crystal, space group, case, method, result, observed
Pt5InSi(111), P4/mmm, -, GGA-PBEsol, vacuum work function 5.01 eV, -
TiTaSi(011), Fmmm, -, r²SCAN, vacuum work function 3.91 eV, -
GeAsSe, C2/m, -, AFQMC on cohesion (against r²SCAN+rVV10), AFQMC correction to E_coh -0.06 eV per atom, -
Cu2SiS3, Cmc21, -, r²SCAN+rVV10, B0 92 GPa, -
In2GeI8, C2/m, -, r²SCAN+rVV10, shear modulus μ 6 GPa; modulus of elasticity in tension 15 GPa, -
MnTeO3, Pnma, -, r²SCAN+U, magnetic moment per atom 0.00 μB per atom, -
Ra3Ge4P6, P21/m, -, r²SCAN, shear modulus μ 30 GPa; modulus of elasticity in tension 73.7 GPa, -
Ti2NbSi2, P4/mbm, -, r²SCAN, cell volume per atom 15.3 Å^3/atom, -
scheelite-type CaMoO4(112), -, -, r²SCAN, E_surf 0.63 J m⁻², -
Fe4Ti2O9, Cc, -, r²SCAN, density 5.02 g/cc; ΔE vs. competing phases 34 meV atom⁻¹; cohesive energy per atom 5.83 eV per atom, -
perovskite CaFeO3, Pnma, "j: 1.0, double counting: following, bands: r2scan, kelvin: 600", "r²SCAN+DMFT at 600 K with J = 1 eV, paramagnetic", energy gap from paramagnetic DMFT 0.0 eV; largest dynamically screened local magnetic moment along a single axis in the paramagnetic phase (DMFT) 3.78 Bohr magnetons; largest DMFT instantaneous on-site magnetic moment (z component) 3.944 Bohr magnetons, -
ZrPdSn, F-43m, -, r²SCAN, cell volume per atom 21.4 Å^3/atom, volume = 21.05 Å³/atom (diffraction)
HfZrN, P3m1, no spin, r²SCAN, B0 171 GPa, -
ZnSe2, P-421m, "light: sun, lifetime: 1, gap: HSE06, bands: semilocal", "HSE06, with r²SCAN's spin-orbit correction", calculated absorber band gap in the cell 1.85 eV, -
LiCuIn2Se4, I-4, -, r²SCAN, shear modulus μ 19 GPa; modulus of elasticity in tension 50 GPa, -
cubic CsClO4, F-43m, (100) surface, r²SCAN, E_surf 0.07 J m⁻², -
ordered Sr0.2Ca0.8O, C2/m, -, r²SCAN, formation energy per atom -3.15 eV per atom, -
Rb6Au2Se, R-3m, -, r²SCAN+rVV10, formation energy per atom -0.41 eV per atom, -
Co21Sn2B6, Fm-3m, -, GGA-PBEsol, density 9.02 g/cc; ΔE vs. competing phases 2 meV atom⁻¹; density of states at the Fermi level 1.20 per eV per atom, -
SrNi4O8, R-3m, -, r²SCAN+U, density 4.50 g/cc; ΔE vs. competing phases 30 meV atom⁻¹, -
CuMn2O6, Pnnm, -, r²SCAN+U, magnetic moment per atom 0.33 μB per atom, -
ordered Cd0.5Zn0.5S, P-4m2, -, HSE, cell volume per atom 22.6 Å^3/atom, -
Fe7Ni5, P4/mmm, "double counting: fixed, bands: r2scan, kelvin: 600", "r²SCAN+DMFT at 600 K with a fixed double counting, paramagnetic", energy gap from paramagnetic DMFT 0.0 eV; largest dynamically screened local magnetic moment along a single axis in the paramagnetic phase (DMFT) 2.00 Bohr magnetons; largest DMFT instantaneous on-site magnetic moment (z component) 2.47 Bohr magnetons, -
KLi2Cu3As2, R-3m, -, r²SCAN, density 4.12 g/cc; ΔE vs. competing phases 38 meV atom⁻¹; cohesive energy per atom 3.10 eV per atom, -